Computed values

Formula & Space group & Case & Method & Result & measured \\
\hline
33R-SiC & R3m & -1.6% uniaxial strain parallel to [0001] & PET-OMAD-S+D3(BJ) (machine-learned potential) & volume 10.0 Å³/atom & unstrained SiC (P3m1): volume = 10.33 Å³/atom (diffraction) \\
Mg$_6$CdZnO$_8$ & P4/mmm & (001) biaxial strain, ε$_∥$ = +1.5%, ε$_⊥$ = 0 & DFT-PBE & energy relative to the unstrained cell 4.419 meV/atom; mean in-plane stress, positive in tension 4.694 GPa & - \\
MnZnPI & Cm & (010) biaxial strain, ε$_∥$ = +2.25%, ε$_⊥$ = 0 & DFT-PBE & calculated band gap 0.00 eV & - \\
W5Ge3Si7 & Fmm2 & +2.25% biaxial strain in the (001) plane & DFT-PBEsol & density of states within about 0.4 eV of the Fermi level 0.170 states/eV per atom & - \\